Computed values

DFT (PBE) predicts that the (100) facet of NbSi2Ti (Immm) (slab thickness = 7.1 Å) has an average nearest-neighbor distance ⟨d_NN⟩ of 2.573 Å, a film thickness t from the outermost nuclear positions of 5.394 Å and a smallest interatomic separation of 2.535 Å.
Experimentally, CdTe (F-43m) has an electron affinity of 4.28 eV (p-type). r2SCAN+D4 gives the (10-10) facet of wurtzite CdTe (slab thickness = 4.0 Å) a conduction band minimum below the vacuum level of 3.36 eV.
DFT (PBE) predicts that Nb substituting for Hf (site 2 of 2) in Hf3Zr2C5 (C2/m) (1 in 9) has an electronic density of states near the Fermi level (within about 0.4 eV) of 0.165 states/eV per atom.
DFT (PBE) gives CoGeNiSi (Pmc2_1) an E_f of -0.39 eV/atom.
As measured, N4Zr3 (I-43d) has a volume of 10.94 Å³/atom (diffraction). PET-MAD-S 1.6 (machine-learned potential) gives spinel N4Zr3 a V/N of 13.6 Å^3/atom.
DFT-LDA predicts that N2SiZn (P3m1) has a directional harmonic mean hole mass ⟨1/m_h*⟩⁻¹ of 0.733 mₑ.
PET-OMat-S (machine-learned potential) gives a neutral Cu-on-Pt antisite in Ir2PtCuAl4 (Pm) (32-atom cell, from the pure elements) a formation energy of 1.14 eV.
r2SCAN meta-GGA predicts that an ultrathin sheet of MoSe4Ta (C2/m) (2 monolayers) has a vacuum work function of 5.61 eV.
DFT (PBEsol) gives thortveitite-type O7Si2Y2 an E_f of -3.34 eV/atom.
DFT (PBEsol) predicts that N7Sc4Y3 (R3m) has an elastic tensor component C33 of 389.1 GPa, an elastic tensor component C44 of 143.9 GPa and a Poisson's ratio ν_H in the Hill approximation of 0.203.
PBE+D3(BJ) gives an ultrathin sheet of BiITe (P3m1) (2 monolayers) a cleaving energy of 0.33 J/m2.
rVV10 predicts that ordered Hf0.5Zr0.5Cl4 (P2) (remark: doubtful) has an electron band mass of 5.81 mₑ.